First-principles data

InCuSr (space group C2/m) (on the lattice of SrAgIn) was studied in DFT-PBEsol, where its total EPC strength λ equals 0.481 and its electron mean free path (EMFP) at 300 K equals 5.477 nm.
Within DFT-HSE06, Zr2ScKO6 (space group Imm2) is found to have a calculated band gap Eg of 5.31 eV.
wurtzite cadmium(II) oxide (space group P63mc) (+1% uniaxial strain along [1-100]) was studied in DFT-r2SCAN (remark: without LO-TO splitting), where its ω_max(Γ) equals 433 cm⁻¹. In the lab, unstrained CdO (rocksalt, Fm-3m) shows a highest zone-centre phonon of 262 cm⁻¹ (infrared measurements).
Within DFT-PBEsol, CrTi2 (space group Cmcm) (-0.5% biaxial strain in the (001) plane) is found to have a mean atomic volume of 14.5 Å³ per atom.
Within optB88-vdW, Au9TiHf2 (space group P-3m1) (remark: doubtful: it includes the strain energy of another functional's geometry) is found to have an E_mix (ref. TiAu3 and HfAu3, both Pm-3m) of -4.099 meV atom⁻¹.
TiHf2Se3Te3 (space group P3m1) (at 2 GPa) was studied in N12-SX, where its calculated band gap Eg equals 0.00 eV.
MgLaCu2 (space group Fm-3m) (+2.4% biaxial strain in the (111) plane) was studied in HSE12s (remark: doubtful), where its energy difference ΔE with respect to the unstrained lattice equals 2.891 meV atom⁻¹.
Within PET-OMAD-S (machine-learned potential), InGa4P2As3 (space group R3m) (at 1 GPa) is found to have a lowest optical phonon frequency at Γ (imaginary shown as negative) of 37.55 cm⁻¹.
Within HISS, TiScNO2 (space group I212121) is found to have a calculated band gap Eg of 3.11 eV.
Within r2SCAN+D3(BJ), GaAuTe2 (space group P1) (+0.5% biaxial strain in the (001) plane) is found to have a mean atomic volume of 29.6 Å³ per atom.
Rh2NiTi3 (space group P4/mmm) was studied in DFT-PBEsol (remark: without LO-TO splitting), where its ω_max(Γ) equals 265 cm⁻¹.
Within DFT-PBEsol, Ti3ZnCo2 (space group P4/mmm) is found to have a mean atomic volume of 13.4 Å³ per atom.